Computed values

compound	space group	system	theory	atomic volume [A^3/atom]	experiment
gamma-CuTi-type TiAg	-	-	PET-OMAD-S (machine-learned potential)	16.5	TiAg (P4/mmm): volume 17.17 Å³/atom (diffraction)
rock-salt ScN	Fm-3m	-3.6% biaxial strain in the (001) plane	r²SCAN	10.8	unstrained ScN (Fm-3m): volume 11.46 Å³/atom (diffraction)
Pt	-	-	r²SCAN	15.3	volume 15.09 Å³/atom (diffraction)
hcp Y	-	-	PET-OMAD-S (machine-learned potential)	31.3	volume 33.79 Å³/atom (diffraction)
TlBiSe2	R-3m	-	PBEsol	28.8	-
A15 Nb3Ga	-	-	PBE	17.3	volume 17.21 Å³/atom (diffraction)
B1 ScP	-	-	r²SCAN	18.8	volume 18.74 Å³/atom (diffraction)
AuCd-type MoIr	-	-	SevenNet-0 (machine-learned potential)	15.0	volume 14.64 Å³/atom (diffraction)
half-Heusler LiZnAs	F-43m	at 16 GPa	PET-MAD-S 1.6+D3(BJ) (machine-learned potential)	14.0	-
AgSn3	I4/mmm	-	PBE	26.0	-
lonsdaleite Si	-	-	rSCAN	20.1	Si (Fd-3m): volume 20.02 Å³/atom (298 K, diffraction)
Al2 P1 Sb1	P3m1, No. 156	-	PBE	25.2	-